First-principles data

Q: What does r²SCAN give for As₂Ga₄NP (space group Amm2, No. 38)?
A: The density of electronic states g(E) within roughly 0.2 eV on either side of the Fermi level is 0.072 states/eV per atom.

Task: estimate the GGA-PBEsol result for CaH₈Sr₃ (space group I4/mmm, No. 139).
Answer: min. optical phonon freq. at Γ (imag. as negative) 116.9 cm-1

Q: What does GGA-PBEsol give for α-IrV (space group Cmmm, No. 65) (-1.5% strain applied along the [100] axis) (remark: doubtful: the average over energy may be far from the value at the Fermi level itself, and can even change the other way)?
A: The density of electronic states g(E) within roughly 0.2 eV on either side of the Fermi level is 0.665 states/eV per atom.

Q: What does GGA-PBEsol give for Ag₂Al₃La (space group P6/mmm, No. 191) (constrained to the LaPd₂Al₃ lattice)?
A: The theoretical band gap is 0.00 eV.

Task: estimate the TM result for F₆GaV (space group R3̄, No. 148) (under biaxial strain of +2.25% in the (0001) plane, other dimensions fixed).
Answer: magnetization M 0.25 μ_B/atom

Task: estimate the rev-vdW-DF2 result for GeTe₂Zn (space group R3m, No. 160).
Answer: theoretical lowest direct band-gap energy E_dir 1.263 eV

Task: estimate the r²SCAN result for Hf₂MoN₄Ti (space group P2/m, No. 10).
Answer: density 10.76 g cm⁻³, average nearest-neighbor distance ⟨dNN⟩ 2.185 Å, a 5.320 Å, lattice parameter b 3.141 Å, unit cell dimension c 5.467 Å and lattice angle β of the conventional cell 109.9 deg

Task: estimate the r²SCAN result for CGaHf₂ (space group P6₃/mmc, No. 194).
Answer: E_form -0.87 eV per atom

As measured, CuO3Se (Pnma) at ambient pressure has a saturation moment per atom of 0.14 μB (powder, magnetometry).
Q: What does PBEsol+SOC give for CuO₃Se (space group P1̄, No. 2) (under 2 GPa) (remark: not the ground state)?
A: The magnetization M is 0.20 μ_B/atom.

Task: estimate the GGA-PBEsol result for Ag₂PtZn₃ (space group P4/mmm, No. 123).
Answer: K0 134 GPa

Q: What does HSE give for CdZn4Se4Te (space group R3m) (+0.8% biaxial strain in the (11-20) plane)?
A: The theoretical band gap is 0.57 eV.

Task: estimate the DFT-LDA result for Al₃Ir₂NiTi₃ (space group P6̄2m, No. 189) (under biaxial strain of +4.5% in the (0001) plane).
Answer: density of electronic states g(E) within roughly 0.2 eV on either side of the Fermi level 0.687 states/eV per atom, ΔE vs. the undeformed cell 55.16 meV/atom and average in-plane stress (σxx + σyy)/2 (tensile > 0) 12.88 GPa

Task: estimate the HSE result for Cs4Br3I (space group Cmmm) (on the lattice of Fr4Br3I).
Answer: theoretical band gap 4.87 eV

Q: What does SevenNet-l3i5 (machine-learned potential) give for K₄O₅Pd₂S (space group Cm, No. 8)?
A: The E_form is -0.75 eV per atom.

Q: What does DD-r2SCANH give for Mg₃Se₄Zn (space group Amm2, No. 38) (under biaxial strain of -2% in the (010) plane)?
A: The theoretical band gap is 4.09 eV.

Q: What does GGA-PBEsol give for CuGa₂LiS₃Se (space group Cm, No. 8)?
A: The Voigt–Reuss–Hill shear modulus is 28.43 GPa, the polycrystalline Young's modulus (Hill) is 74.22 GPa, the maximum phonon frequency at Γ (simulation cell) is 426.8 cm-1, the E_mix (ref. LiCuGa₂Se₄ and LiCuGa₂S₄, both I4̄2m) is 2.877 meV/atom, the Poisson's ratio (Hill) is 0.305 and the speed of sound (longitudinal, polycrystalline) is 4.974 km s⁻¹.

Task: estimate the SevenNet-l3i5 (machine-learned potential) result for wolframite-type NbO₄Sc.
Answer: mean atomic volume 12.1 Å3/atom

Q: What does rVV10 give for WHf3S8 (space group P-6m2)?
A: The density of electronic states g(E) within roughly 0.4 eV on either side of the Fermi level is 0.253 states/eV per atom, the Voigt–Reuss–Hill shear modulus is 21.32 GPa, the polycrystalline Young's modulus (Hill) is 55.61 GPa, the elastic modulus C11 is 155.6 GPa, the elastic modulus C12 is 59.93 GPa and the elastic modulus C13 is 10.13 GPa.

Experiment gives CaAlSiN3 (alloy, Cmc21) a band gap of 5.0 eV.
Task: estimate the evGW0@r2SCAN result for CaAlSiN3 (space group P21).
Answer: theoretical lowest direct band-gap energy E_dir 5.588 eV

Task: estimate the AK13 result for Ca₄ClSbTe₂ (space group I4/mmm, No. 139).
Answer: relative permittivity εr (electronic contribution, averaged over directions) 5.259 and n∞ (orientational average) 2.293

Task: estimate the r2SCAN+rVV10 result for FNS (space group P4̄2₁c, No. 114) (under 2 GPa).
Answer: theoretical lowest direct band-gap energy E_dir 3.878 eV

In the lab, Cs3F6Ga (Fm-3m) shows a volume of 21.08 Å³/atom (diffraction).
Q: What does PET-MAD-S 1.6+D3(BJ) (machine-learned potential) give for Cs₃F₆Ga (space group P1̄, No. 2)?
A: The mean atomic volume is 20.4 Å3/atom.

Q: What does r2SCAN+SOC give for Ta5Mo (space group Cmmm)?
A: The mean atomic volume is 17.6 Å3/atom.

Measurements on IKO3 (P1) find a volume of 17.76 Å³/atom (diffraction).
Task: estimate the r²SCAN result for IKO₃ (space group Pmn2₁, No. 31).
Answer: mean atomic volume 17.8 Å3/atom